DFT-HSE06 run on AlxTi1−xN (x = 0.938) [P63mc, no. 186], random substitutional alloy finished: computed band gap = 1.6 eV
r2SCAN with HSE06 band edges run on AgMnO4 [P21/c], F on O's site, site 4e at 0.23 0.56 0.48, in equilibrium with the phases into which the crystal would decompose finished: formation energy with Fermi level at valence band top (charge 0) = 0.63 eV, formation energy with Fermi level at valence band top (charge -1) = 1.75 eV
DFT-r2SCAN run on Ag2CaSr2 (110) surface [P4/mbm, no. 127], terminated by a half-occupied layer of Ca over Sr finished: surface energy = 0.6 J/m2
r2SCAN+rVV10 with HSE06 band edges run on Al2Se3 [Cc, no. 9], V_Al center, site 4a at 0 0.08 0 (remark: further charges may be stable) finished: emission width at 300 K (hole capture at charge -2) = 0.51 eV
r2SCAN+rVV10 with HSE06 band edges run on Al2SiTe [I-42d, no. 122], V_Al center finished: zero phonon line (electron capture at charge +1) = 0.89 eV, relaxation energy (electron capture at charge +1) = 0.62 eV, mean phonon energy (electron capture at charge +1) = 9 meV, lower bound on the Huang Rhys factor (electron capture at charge +1) = 66.4, classical barrier to nonradiative capture (electron capture at charge +1) = 0.03 eV
r2SCAN+U run on C2CoO6Sr (011) surface [P-1, no. 2], terminated by O over O and C, from the bulk band edges finished: electron affinity = 2.3 eV
DFT-HSE06 run on C12H12F4O8Zn (101) surface [P-1, no. 2], terminated by H (out of HF) over H, a half-occupied layer of H2C2O2, F (out of HF) and H2CF, from the bulk band edges finished: ionization potential = 6.4 eV
r2SCAN with HSE06 band edges run on Ba3O9W2 [R-3c, no. 167], Pm_Ba center finished: zero phonon line (hole capture at charge 0) = 3.81 eV, relaxation energy (hole capture at charge 0) = 0.97 eV, mean phonon energy (hole capture at charge 0) = 75 meV, lower bound on the Huang Rhys factor (hole capture at charge 0) = 12.9, classical barrier to nonradiative capture (hole capture at charge 0) = 2.09 eV, emission peak if radiative (hole capture at charge 0) = 2.84 eV
r2SCAN+rVV10 with HSE06 band edges run on 2H-Se2W, Fe_W center, in the growth that favours it most finished: formation energy with Fermi level in mid gap = 1.84 eV
DFT-r2SCAN run on NO3Ti4 (110) surface [Pm-3m, no. 221], terminated by a half-occupied layer of Ti2O2 over Ti2ON finished: work function = 2.6 eV
DFT-HSE06 run on rutile O2Sn, interstitial Ru (Ru_i) diffusion, charge state +2 (remark: At the highest saddle the closed shell isn't the lowest electronic state; If the spin changes on the way, to 2 unpaired electrons, the barrier in r2SCAN could be as low as 1.88 eV) finished: migration barrier (in all three dimensions) = 2.55 eV
r2SCAN+rVV10 with HSE06 band edges run on C2H8NNaO6P2 [P-1, no. 2], Cl_O center, site 2i at 0.24 0.47 0.63, in equilibrium with the phases into which the crystal would decompose finished: formation energy with Fermi level in mid gap = 1.84 eV
DFT-r2SCAN run on K2AlF5·H2O [Cmcm, no. 63], self-localized electron (remark: no self-trapped carrier was found) finished: trapping energy = 0.00 eV
r2SCAN+rVV10 run on C6H4Ag2N8 [Pna21], self-trapped hole finished: trapping energy = 0.60 eV, level above valence band = 1.36 eV, distortion energy = 0.76 eV, hopping barrier = 0.28 eV
DFT-HSE06 run on Ag3InGa2Se6 [I-4], (110) surface, ending in 3 Se over Ag3In2Ga, from the bulk band edges finished: electron affinity = 4.7 eV
r2SCAN with HSE06 band edges run on NiAs-type BaO [P63/mmc], interstitial O finished: transition level above valence band (0/-2) = 2.01 eV, transition level below conduction band (0/-2) = 1.79 eV
r2SCAN+rVV10 with HSE06 band edges run on ordered Cd0.5Zn0.5Se [Pmn21, no. 31], V_Se center, site 2a at 0 0.1 0.61, in the growth that favours it most finished: formation energy with Fermi level at valence band top (charge +2) = -0.07 eV, formation energy with Fermi level at valence band top (charge +1) = 0.91 eV, formation energy with Fermi level at valence band top (charge 0) = 0.97 eV, formation energy with Fermi level at valence band top (charge -1) = 3.26 eV, formation energy with Fermi level at valence band top (charge -2) = 5.50 eV
r2SCAN with HSE06 band edges run on Ga2O9Y4 [P21/c, no. 14], Si_Ga center, site 4e at 0.45 0.17 0.12, in the growth that favours it most finished: formation energy with Fermi level in mid gap = -1.04 eV
r2SCAN+rVV10 run on Gd2(C3H2O6)3·6H2O (0001) surface [R32, no. 155], terminated by 3 H over 3 H, 3 O and Gd finished: outer atoms move out from slab middle (H) = -0.72 Å
DFT-r2SCAN run on FLa5N4 (001) surface [Immm, no. 71], terminated by a half-occupied layer of LaF over N finished: surface energy = 0.8 J/m2
PBE0 run on α-quartz GeO2 [P3121], Hf on Ge's site next to Y on Ge's site (remark: the host may rearrange around Hf_Ge–Y_Ge(+2); Y_Ge can rearrange into a lower defect; the host may rearrange around Y_Ge(+2); a lower state of Y_Ge(+2) may be missing) finished: binding energy (positive if they attract) (Hf_Ge(0) + Y_Ge(+2) → Hf_Ge–Y_Ge(+2)) = 0.45 eV
DFT-HSE06 run on zinc-blende GaAs [F-43m], vacancy of Ga next to interstitial H (remark: v_Ga–H_i can rearrange into a lower defect; v_Ga can rearrange into a lower defect) finished: binding energy (positive if they attract) (Fermi level at the valence band's top) = 1.44 eV, binding energy (positive if they attract) (Fermi level at mid-gap) = 2.20 eV, binding energy (positive if they attract) (Fermi level at the conduction band's bottom) = 1.34 eV, binding energy (positive if they attract) (between neutral defects) = 2.79 eV
r2SCAN+rVV10 with HSE06 band edges run on Pd3Rb2Se4 [Fddd, no. 70], Br_Se center (remark: further charges may be stable) finished: unpaired electrons (charge +1) = 0.00, unpaired electrons (charge 0) = 1
r2SCAN with HSE06 band edges run on bodieite (Bi2O10STe2), Cl_O center, site 8f at 0.2 0.27 0.62 (remark: further charges may be stable) finished: unpaired electrons (charge +1) = 0.00, unpaired electrons (charge 0) = 1, unpaired electrons (charge -1) = 0.00
DFT-r2SCAN run on Ca2InIr2Sn3 (001) surface [Cm, no. 8], terminated by Sn over CaIr and In and, on the other side, terminated by Sn over CaIr and Sn finished: mean surface energy = 0.97 J/m², mean tensile surface stress averaged over directions = 0.8 N/m
r2SCAN+U run on In2O5V [Pna21, no. 33] finished: volume = 12 Å³/atom [experiment: In2O5V (Pnma): volume = 11.62 Å³/atom (diffraction)]
DFT-r2SCAN run on H2O2Sr (100) surface [Pnma, no. 62], terminated by H over H and O finished: outer atoms move out from slab middle (H) = 0.00 Å
r2SCAN+rVV10 with HSE06 band edges run on BeTe2Zn [Pmn21, no. 31], Li_Be center, in the growth that favours it most finished: formation energy with Fermi level in mid gap = -0.46 eV
DFT-HSE06 run on ordered Mg0.5Hg0.5Se (10-10) surface [P3m1, no. 156], terminated by HgSe over MgSe, from the bulk band edges finished: electron affinity = 5.1 eV
DFT-r2SCAN run on BSi2Ti6 (0001) surface [P-62m, no. 189], terminated by Ti3B over Ti3Si2 and, on the other side, terminated by Ti3Si2 over Ti3B finished: mean surface energy = 2.53 J/m², mean tensile surface stress averaged over directions = 2.4 N/m
r2SCAN with HSE06 band edges run on SrCuScSe2S [Cmcm], F on S's site, in the growth that favours it most (remark: further charges may be stable) finished: formation energy with Fermi level in mid gap = 1.51 eV
DFT-r2SCAN run on NZr4 (001) surface [Cmce, no. 64], terminated by a half-occupied layer of N over Zr finished: surface energy = 2.0 J/m2